DFT-PBEsol run on SrMg2As2 (space group P-3m1), on the lattice of SrMg2Sb2 finished: calculated band gap = 0.7 eV
PBE0@PBE run on cristobalite-like boron phosphate finished: calculated band gap = 10.2 eV
DFT-PBE run on TiWGe2 (space group P4mm) finished: calculated band gap = 0.0 eV
DFT-PBE run on Al2PAs (space group P-4m2), +1.5% biaxial strain in the (001) plane finished: calculated band gap = 1.3 eV
SCAN run on vacancy-ordered double perovskite rubidium hexachlorostannate, at 0.5 GPa finished: calculated band gap = 2.9 eV [expt.: Rb2SnCl6 (Fm-3m) at ambient pressure: optical gap 4.42 eV (powder, diffuse reflectance)]
HSE06@PBE run on TlYS2 (space group R-3m), on the lattice of KYS2 finished: calculated band gap = 2.0 eV
DFT (LDA) run on α-cesium chloride finished: calculated band gap = 5.0 eV [expt.: band gap 8.3 eV]
HSE06@PBE run on zinc oxide (space group F-43m) finished: calculated band gap = 2.4 eV [expt.: band gap 3.27 eV (zinc blende)]
GW (G0W0@PBE) run on zinc selenide finished: calculated band gap = 2.4 eV [expt.: band gap 2.7 eV (bulk)]
HSE06@PBE run on Cd2SSe (space group P-4m2), -1.6% biaxial strain in the (001) plane finished: calculated band gap = 1.6 eV
hybrid DFT (HSE06) run on CdS (space group P63mc), on the lattice of CdSe finished: calculated band gap = 1.9 eV [expt.: unstrained CdS (hexagonal, P63mc): band gap 2.42 eV]
hybrid DFT (HSE06) run on rock-salt BaO (space group Fm-3m) finished: calculated band gap = 3.3 eV [expt.: band gap 4.2 eV (single crystal)]
DFT-PBE run on SnGe (space group F-43m), +1.6% biaxial strain in the (001) plane, other dimensions held finished: calculated band gap = 0.0 eV
GW (G0W0@PBE) run on antifluorite Li2Se (space group Fm-3m) finished: calculated band gap = 4.4 eV
GLLB-SC run on hexagonal InGaO3 (space group P63/mmc), at 3 GPa finished: calculated band gap = 3.7 eV [expt.: InGaO3 (β-Ga2O3 type, C2/m) at ambient pressure: band gap 3.3 eV (approximate)]
DFT (LDA) run on VSe (space group P63/mmc) (remark: not the ground state) finished: calculated band gap = 0.0 eV
GW (G0W0@PBE) run on hexagonal LiO (space group P63/mmc), +1.5% biaxial strain in the (11-20) plane finished: calculated band gap = 5.2 eV [expt.: unstrained LiO (P63/mmc): optical gap 3.0 eV (powder, 295 K, UV/Vis diffuse reflectance)]
GFN1-xTB (tight binding) run on C (space group R-3m), +1.2% biaxial strain in the (0001) plane finished: calculated band gap = 0.0 eV [expt.: unstrained C (phase not stated): band gap 5.5 eV (indirect)]
GW (G0W0@PBEsol) run on half-Heusler ScPdSb (space group F-43m) finished: calculated band gap = 0.4 eV [expt.: band gap 0.23 eV]
HSE06@PBE run on zinc blende ZnS (space group F-43m), at 10 GPa finished: calculated band gap = 4.0 eV [expt.: ZnS (zincblende, F-43m) at ambient pressure: band gap 3.68 eV (300 K)]
GW (G0W0@PBE) run on rutile GeO2 (space group P42/mnm), started as Pnnm finished: calculated band gap = 3.6 eV [expt.: band gap 4.68 eV (rutile)]
DFT-PBE run on SiGe (space group Pmma), -1.5% biaxial strain in the (001) plane finished: calculated band gap = 0.2 eV [expt.: Si0.5Ge0.5 (alloy, amorphous): optical gap 1.43 eV (film, hydrogenated a-Si,Ge:H, about 50 at.% Ge, magnetron sputtered, Tauc plot)]
GW (G0W0@PBEsol) run on lithium antimonide (space group Fm-3m) finished: calculated band gap = 1.3 eV [expt.: band gap 1.25 eV (β)]
HSE03 run on aluminum arsenide finished: calculated band gap = 2.0 eV [expt.: band gap 2.23 eV (zincblende, 0 K)]
GFN1-xTB (tight binding) run on AlB3N4 (space group P-4m2), -2.25% biaxial strain in the (100) plane, other dimensions held finished: calculated band gap = 2.5 eV
DFT (r2SCAN) run on α-tin (space group Fd-3m), +0.75% biaxial strain in the (110) plane finished: calculated band gap = 0.0 eV [expt.: unstrained Sn (α, Fd-3m): band gap 0.0 eV (300 K)]
DFT (r2SCAN) run on Nb3Ag (space group Pm-3m) finished: calculated band gap = 0.0 eV [expt.: Nb3Ag (phase not stated): band gap 0 eV (a metal, no gap)]
hybrid DFT (HSE06) run on BaSe (space group Fm-3m), on the lattice of PbSe finished: calculated band gap = 2.3 eV [expt.: unstrained BaSe (phase not stated): band gap 3.42 eV (2 K, indirect, X-Γ)]
r²SCAN+rVV10 run on MgZnO2 (space group R3m), +1.5% biaxial strain in the (0001) plane finished: calculated band gap = 2.1 eV [expt.: Mg0.5Zn0.5O (alloy): band gap 4.5 eV (film, metastable solid solution)]
optB86b-vdW run on bcc barium finished: calculated band gap = 0.0 eV [expt.: band gap 0 eV (bcc, a metal, no gap)]
DFT-PBE run on K4BrCl3 (space group Pm-3m) finished: calculated band gap = 4.9 eV
DFT (LDA) run on Ag3Ga (space group P-3m1) finished: calculated band gap = 0.0 eV